Computed values

Formula  Space group  Case  Theory  Remark  Result  measured
wurtzite InSb  -  -  DFT (r2SCAN)  doubtful: the gap is so narrow that the bands may be crossed or inverted  calculated band gap E_g 0.05 eV  InSb (F-43m): band gap 0.16 eV
ZrPd₂Cu  Pmmn, No. 59  -  EAM (force field)  without LO-TO splitting  highest-frequency Γ mode without LO–TO splitting 220 cm^-1  -
ordered RhAs₀.₅Sb₀.₅  P2₁/c, No. 14  (0 0 1) facet, 14.4 Å film  r²SCAN+SOC  -  work function 4.82 eV  -
Ti2Pt2InBi  I-42d  (110) surface, 4.4 Å film  DFT (PBEsol)  -  E_surf 1.44 J/m²  -
LaZrGe  I4/mmm, No. 139  neutral Ge vacancy, 30-atom cell  DFT (r2SCAN)  -  mean outward displacement of first-shell atoms from the defect site 0.049 Å; largest host-atom relaxation distance 0.069 Å  -
BaCaCdAsBi  Cmc2₁, No. 36  (1 1 0) facet, 8.9 Å film  DFT-LDA  -  ionization potential (IP) 3.56 eV  -
ordered Rb₀.₅K₀.₅SbS₂  C2, No. 5  (1 0 0) facet, 19.0 Å film  hybrid DFT (HSE06)  -  E_surf 0.22 J/m²  -
SrRhAuGa₂  P4/nmm, No. 129  -  MS-B86bl  doubtful: it includes the strain energy of another functional's geometry  E_f -0.68 eV/atom  -